First-principles data

revPBE gives Ni3Ta (P21/m) a formation energy of -0.4 eV/atom.

DFT-PBEsol gives Bi2I4O13 (P212121) a formation energy of -0.7 eV/atom.

r²SCAN+rVV10 predicts that Ca5(BO3)3F (Cm) has a formation energy of -3.3 eV/atom.

vdW-DF-cx predicts that anti-CdI2-type ditantalum carbide has a formation energy of -0.7 eV/atom. Experiment gives it a formation enthalpy of -200 kJ/mol (give or take 0.033, derived from data at 1,740 to 1,900 K, at 298 K, from equilibrium pressures of CO).

vdW-DF-cx predicts that AlB2-type chromium diboride has a formation energy of -0.4 eV/atom. When it is measured, the formation enthalpy is -119.4 kJ/mol (298 K, solute-solvent drop calorimetry).

DFT (LDA) gives chalcopyrite copper aluminium ditelluride a formation energy of -0.3 eV/atom.

DFT-HSE06 gives calcium iridate (Cmcm) a formation energy of -1.7 eV/atom.

DFT-r2SCAN gives gallium bromide (P21/c) a formation energy of -0.9 eV/atom. As measured, GaBr3 (phase not stated) has a formation enthalpy of -92.4 kcal/mol (298 K).

r²SCAN-L gives hexagonal Pd2Ge (P-62m) a formation energy of -0.5 eV/atom.

PET-OMat (a learned potential that was trained on PBE), at its own relaxed structure and not DFT's predicts that rocksalt caesium fluoride (Fm-3m) has a formation energy of -2.6 eV/atom. When it is measured, the formation enthalpy is -131.67 kcal/mol (298 K).

DFT-r2SCAN gives Bi2Sr2O5 (Pnma) a formation energy of -2.1 eV/atom.

DFT-PBE gives B2 thallium monochloride a formation energy of -1.0 eV/atom. As measured, it has a formation enthalpy of -48.62 kcal/mol, or -1.054 eV/atom.